We ran r²SCAN on LiCo$_{4}$Se$_{4}$ (Pmm2) and found that its atomic volume is 19.2 Å^3/atom.

When Mo$_{2}$Ir$_{2}$PtB$_{5}$ (Imm2) is calculated with r²SCAN, the atomic volume is 10.7 Å^3/atom.

We ran GGA-PBE on K$_{2}$PtP$_{2}$ (Cmcm) and found that its atomic volume is 27.3 Å^3/atom.

When Bi$_{2}$O$_{3}$ (Pnma) is calculated with r²SCAN+rVV10, the atomic volume is 17.4 Å^3/atom. Measurements on Bi2O3 (P-421c) find a volume of 16.88 Å³/atom (diffraction).

We ran r²SCAN+rVV10 on MnCrTe2I (Pnma) and found that its atomic volume is 27.7 Å^3/atom.

We ran r²SCAN+U on NiRhO3 (R-3) and found that its atomic volume is 10.1 Å^3/atom.

We ran r²SCAN+rVV10 on HgHfSe$_{2}$ (P$\bar{3}$m1) and found that its atomic volume is 26.4 Å^3/atom.

We ran r²SCAN+rVV10 on PbPdPtO$_{6}$ (R3) and found that its atomic volume is 12.1 Å^3/atom.

When Ir$_{2}$Be (R$\bar{3}$m) is calculated with optB86b-vdW, the atomic volume is 12.6 Å^3/atom.

We ran HSEsol on RbPb2ClF4 (P4/mmm) and found that its atomic volume is 20.1 Å^3/atom.

We ran r²SCANh on SrPb$_{2}$WO$_{6}$ (I4/m) and found that its atomic volume is 14.9 Å^3/atom.

When Rb$_{2}$AgCuF$_{6}$ (Fm$\bar{3}$m) is calculated with HSE, the atomic volume is 15.9 Å^3/atom.

When UCuGa (P63mc) is calculated with r²SCAN, the atomic volume is 19.2 Å^3/atom.

When BaCaAg$_{2}$Bi$_{2}$ (P$\bar{3}$m1) is calculated with HSE06+D3, the atomic volume is 27.5 Å^3/atom.

We ran r²SCAN on LuOs$_{2}$Ge (Fm$\bar{3}$m) and found that its atomic volume is 15.9 Å^3/atom.

We ran r²SCAN on Na$_{2}$CaHfF$_{8}$ (I$\bar{4}$) and found that its atomic volume is 12.9 Å^3/atom.